First-principles data

[WC] lacunar spinel AlMo4S8 in F-43m, 4.5 GPa (remark: doubtful: the smearing may have much effect on the result): spin polarization near the Fermi level = -7.43 %, largest atomic spin magnetic moment = 0.100 μB
[DFT-PBE] IrCo2 in C2/c, -2.25% biaxial strain in the (001) plane: spin polarization near the Fermi level = 5.52 %, largest atomic spin magnetic moment = 1.415 μB, mean biaxial stress (tension positive) = -11.57 GPa
[DFT (r2SCAN)] Pd6FeMn in Fm-3m, (001) plane strained biaxially by -1.5% (remark: doubtful): spin polarization near the Fermi level = -39.48 %
[r2SCAN+rVV10] cubic ZrCoF6: spin polarization near the Fermi level = -100 %, largest atomic spin magnetic moment = 2.631 μB
[optB86b-vdW] Ti2VHfO8 in Cmm2, (100) plane strained biaxially by -1% (remark: doubtful): spin polarization near the Fermi level = 91.42 %
[DFT-PBE] CoTi in Pm-3m (remark: doubtful): spin polarization near the Fermi level = 44.28 %
[DFT-PBE] TiWMoHfO8 in Pmmm, (100) plane strained biaxially by +2%: spin polarization near the Fermi level = 28.57 %, largest atomic spin magnetic moment = 1.265 μB, energy relative to the unstrained structure = 9.296 meV/atom, mean biaxial stress (tension positive) = 6.399 GPa
[DFT-PBE] Bi4Mn2CaSr in P4mm (remark: not the ground state): spin polarization near the Fermi level = -22.38 %, largest atomic spin magnetic moment = 3.634 μB
[LAK] FeMgO3 in R-3: spin polarization near the Fermi level = -100 %, largest atomic spin magnetic moment = 1.789 μB
[DFT (LDA)] VWN2 in P4/mmm (remark: doubtful): spin polarization near the Fermi level = 4.99 %, largest atomic spin magnetic moment = 0.191 μB
[TPSS] RhPt2Pd2Au3 in P2/m, -3% biaxial strain in the (001) plane: spin polarization near the Fermi level = -1.85 %
[DFT-PBE] beta-Co (remark: doubtful): spin polarization near the Fermi level = -72.69 %
[DFT-PBE] WVSc in Imma: spin polarization near the Fermi level = -12.44 %, largest atomic spin magnetic moment = 0.512 μB
[AM05] Sr2FeNiO6 in P4/mmm, +3.38% shear strain between [001] and [100] (remark: doubtful): spin polarization near the Fermi level = -57.79 %
[DFT (LDA)] H2CoO2 in P-3m1: spin polarization near the Fermi level = -99.94 %, largest atomic spin magnetic moment = 2.552 μB
[revPBE] RuAlO3 in Pm-3m (remark: not the ground state): spin polarization near the Fermi level = 10.71 %, polycrystalline shear modulus in the Voigt-Reuss-Hill approximation = 84.41 GPa, Hill-averaged Young's modulus = 217.3 GPa, C11 = 283.0 GPa, C12 = 113.8 GPa, C44 = 84.28 GPa
[revPBE] Ti2RuBa3O9 in P4/mmm: spin polarization near the Fermi level = 5.06 %
[revTPSS] CrRb2F6 in Fm-3m, (001) plane strained biaxially by +3%: spin polarization near the Fermi level = 100 %, largest atomic spin magnetic moment = 1.913 μB, energy relative to the unstrained structure = -1.608 meV/atom, mean biaxial stress (tension positive) = 0.465 GPa
[WC] Ni6PtMn in Fm-3m (remark: doubtful): spin polarization near the Fermi level = -44.19 %
[DFT (r2SCAN)] AlV4Se8 in F-43m, same cell size and shape as V4AlS8 (remark: doubtful: the average over energy may be far from the value at the Fermi level itself, and can even change the other way): spin polarization near the Fermi level = -56.87 %
[DFT (r2SCAN)] AgErOS in I-4m2: spin polarization near the Fermi level = -96.33 %, largest atomic spin magnetic moment = 2.861 μB
[DFT-PBE] FeCo2CSn in P4/mmm, (001) plane strained biaxially by -0.75%: spin polarization near the Fermi level = 2.11 %, largest atomic spin magnetic moment = 1.448 μB, energy relative to the unstrained structure = 1.704 meV/atom, mean biaxial stress (tension positive) = -3.254 GPa
[LAK] Heusler TiCo2Sn in Fm-3m, at 1.5 GPa (remark: doubtful: the average over energy may be far from the value at the Fermi level itself, and can even change the other way): spin polarization near the Fermi level = 98.06 %
[DFT (r2SCAN)] hcp Ni in P63/mmc: spin polarization near the Fermi level = -81.21 %, largest atomic spin magnetic moment = 0.745 μB; vs expt.: Ni (Fm-3m): ordered moment = 0.6 μB (for Ni, reduced to saturation at 0 K)